When ZnCN2 (space group R-3m) is calculated with PBEsol, the theoretical band-gap energy is 2.00 eV. In experiments on ZnCN2 (I-42d), the band gap is 4.32 eV (indirect gap).
We ran HISS on a (100) slab of BCaNPd (space group P4/nmm) (t_film = 13.1 Å) and found that its theoretical band-gap energy is 0.38 eV.